TPSS run on TiIrCoAl (F-43m), on the lattice of HfIrCoAl finished: average DOS within approximately ±0.2 eV of the Fermi level = 0.338 states/eV per atom, Fermi velocity averaged over the Fermi surface = 3.769 10⁵ m/s, spin polarization P close to the Fermi level = 99.24 %, largest atomic spin magnetic moment = 1.141 Bohr magnetons
PBEsol run on InPd2Gd (Fm-3m, #225), (001) in-plane biaxial strain of +2% finished: cell volume per atom = 19 Å3/atom [lab value: unstrained InPd2Gd (Fm-3m): volume = 19.27 Å³/atom (diffraction)]